MoIrSi (space group Pnma), no spin / DFT-r2SCAN / atomic volume: 14.1 Å3/atom
TlCoBr3 (space group R-3c) / r2SCAN+rVV10 / atomic volume: 26.5 Å3/atom
orthorhombic praseodymium borate / r2SCAN+rVV10 / modulus of rigidity: 58 GPa / elastic modulus (E): 151 GPa
Pb2MnHfO6 (space group Fm-3m) / DFT-r2SCAN / formation enthalpy: -2.22 eV atom⁻¹
Li3V3O8 (space group R-3m) / r2SCAN+U / atomic volume: 9.8 Å3/atom
MgFe(CN)4 (space group Cmmm), treated as non-magnetic / DFT-r2SCAN / atomic volume: 13.0 Å3/atom
MnO2 (manganese dioxide) (space group P-3) / r2SCAN+U / bulk modulus B0: 143 GPa [measured: MnO2 (phase not stated): bulk modulus 340 GPa (polycrystal, adiabatic, Birch-Murnaghan fit, initial density 4.31 g/cm3, shock-wave Hugoniot)]
Mn4FeCo10Ge5 (space group I4/m) / DFT-r2SCAN / maximum atomic magnetic moment μ_max: 3.23 μB / Js: 1.32 T / abs(P(EF)): 89 % / lowest energy among non-FM spin configurations, referenced to FM: 87 meV per magnetic atom
AlBO3 (space group P21/c) / r2SCAN0 / atomic volume: 7.6 Å3/atom [measured: AlBO3 (R-3c): volume 7.91 Å³/atom (diffraction)]
Tl3AgICl3 (space group R3m) / r2SCAN+rVV10 / modulus of rigidity: 5 GPa / elastic modulus (E): 13 GPa
MgRuF6 (space group R-3) / DFT-r2SCAN / crystal density: 3.97 g/cm3 / E_compound − E_competing phases: -39 meV/atom / cohesive energy (E_coh): 4.34 eV atom⁻¹
Th3Al2 (space group P4/mbm) / DFT-r2SCAN (remark: the magnetic order is undecided) / magnetization M: 0.17 Bohr magnetons per atom
Rb2LiAlF6 (space group Fm-3m), temperature: 1200 / PET-MAD, by classical dynamics at 300 K / coefficient of linear thermal expansion (CLTE) at room temperature from MD simulations using a universal machine-learning potential: 36.5 ×10⁻⁶ K⁻¹
NiAlSi (space group I4/mmm) / DFT-r2SCAN / magnetization M: 0.00 Bohr magnetons per atom
ZnVO3 (space group Pnma) / DFT-r2SCAN / formation enthalpy: -2.20 eV atom⁻¹
Cs3BiF6 (space group Pm-3n) / DFT-r2SCAN / crystal density: 4.00 g/cm3 / cohesive energy (E_coh): 3.73 eV atom⁻¹
FeCrWO6 (space group P-42_1m) / PBE+U / crystal density: 6.57 g/cm3
MnFeNi2 (space group P4/mmm) / DFT-r2SCAN / atomic volume: 11.8 Å3/atom
LaTh3 (space group Pm-3m) / DFT-r2SCAN / crystal density: 10.62 g/cm3 / E_compound − E_competing phases: 43 meV/atom / cohesive energy (E_coh): 5.40 eV atom⁻¹ / Fermi-level density of states: 1.18 per eV per atom
cubic spinel cobalt ferrite, start: HSE06 / G₀W₀@HSE06 / G0W0 quasiparticle band gap with an HSE06 starting point: 2.32 eV / minimum spin-conserving direct band gap (HSE06+G0W0): 3.29 eV / spin splitting of the conduction band edge (HSE06+G0W0): 2.12 eV / valence band edge spin splitting (HSE06+G0W0): 0.97 eV
NaPd2H2 (space group P-3m1) / DFT-r2SCAN / magnetization M: 0.00 Bohr magnetons per atom
NiTeO3·H2O (space group Ama2) / r2SCAN+U / formation enthalpy: -1.16 eV atom⁻¹
Nb3ReFe3 (space group P6/mmm) / DFT-r2SCAN / magnetization M: 0.00 Bohr magnetons per atom
NaLiGeS3 (space group Cc) / r2SCAN+rVV10 / atomic volume: 22.3 Å3/atom
RhIr3GeSi3 (space group Pm), treated as non-magnetic / DFT-r2SCAN / crystal density: 12.11 g/cm3 / cohesive energy (E_coh): 6.25 eV atom⁻¹ / Fermi-level density of states: 0.38 per eV per atom
Lu2ZrS4 (space group Cmmm) / DFT-r2SCAN / modulus of rigidity: 51 GPa / elastic modulus (E): 127 GPa
ordered pyrochlore La3Co2Sb3O14 / r2SCAN+U / atomic volume: 13.1 Å3/atom
CoVF8 (space group P2_1) / r2SCAN+rVV10 / magnetization M: 0.00 Bohr magnetons per atom
CaFe2O4 (calcium ferrite) (space group Cmc2_1) / r2SCAN+U / maximum atomic magnetic moment μ_max: 3.67 μB / Js: 0.00 T / lowest energy among non-FM spin configurations, referenced to FM: -296 meV per magnetic atom [measured: CaFe2O4 (Pnma): ordered moment 4 μB (for Fe, 4.2 K)]
LiNi2F5 (space group I4_1/amd) / DFT-r2SCAN / crystal density: 3.66 g/cm3 / E_compound − E_competing phases: 95 meV/atom / cohesive energy (E_coh): 4.30 eV atom⁻¹
CsNa2Mn3As3 (space group P4/nmm) / DFT-r2SCAN / crystal density: 4.34 g/cm3 / E_compound − E_competing phases: 59 meV/atom / cohesive energy (E_coh): 2.96 eV atom⁻¹
LiCrMo2O8 (space group P2) / r2SCAN+U / crystal density: 4.90 g/cm3 / E_compound − E_competing phases: 79 meV/atom